{"compound": "kesterite Cu2ZnSnS4", "system": "+2% equibiaxial strain in (001)", "method": "PBE+D3(BJ)", "atomic volume [Å³/atom]": 20, "experimental value": "unstrained Cu2ZnSnS4 (I-4): volume 20.02 Å³/atom (293 K, diffraction)"}
{"compound": "Zr2NTe", "space_group": "Pmm2, No. 25", "method": "RPBE", "atomic volume [Å³/atom]": 19}
{"compound": "MnNbP2", "space_group": "P-3m1, No. 164", "system": "pressure: 1.5 GPa", "method": "MACE-MPA-0 (machine-learned potential)", "atomic volume [Å³/atom]": 14}
{"compound": "YLuO3", "space_group": "P3m1, No. 156", "system": "+0.8% uniaxial strain parallel to [0001]", "method": "MACE-MPA-0 (machine-learned potential)", "atomic volume [Å³/atom]": 13}
{"compound": "La2MnAlO6", "space_group": "R-3, No. 148", "method": "PBE", "atomic volume [Å³/atom]": 12}
{"compound": "cubic FeF3", "space_group": "Pm-3m, No. 221", "system": "+1.6% equibiaxial strain in (001)", "method": "PBEsol", "atomic volume [Å³/atom]": 15, "experimental value": "unstrained FeF3 (R-3c): volume 12.98 Å³/atom (diffraction)"}
{"compound": "In3Te2S", "space_group": "P-3m1", "method": "PBEsol", "atomic volume [Å³/atom]": 27}
{"compound": "NiAs-type MoN", "space_group": "P6_3/mmc, No. 194", "system": "+0.75% uniaxial strain parallel to [1-100]", "method": "PBE", "atomic volume [Å³/atom]": 10, "experimental value": "unstrained MoN (P63mc): volume 10.01 Å³/atom (diffraction)"}
{"compound": "ordered Ba0.5Sr0.5TiO3", "space_group": "I4mm, No. 107", "method": "PBEsol", "atomic volume [Å³/atom]": 12}
{"compound": "TiSi3O8", "space_group": "P3, No. 143", "system": "pressure: 1.5 GPa", "method": "PBEsol", "atomic volume [Å³/atom]": 17}
{"compound": "LaAl2B", "space_group": "P6_222, No. 180", "system": "-2% uniaxial strain parallel to [11-20]", "method": "PBE", "atomic volume [Å³/atom]": 19}
{"compound": "ZnSnN2", "space_group": "R3m, No. 160", "method": "r2SCAN", "atomic volume [Å³/atom]": 14}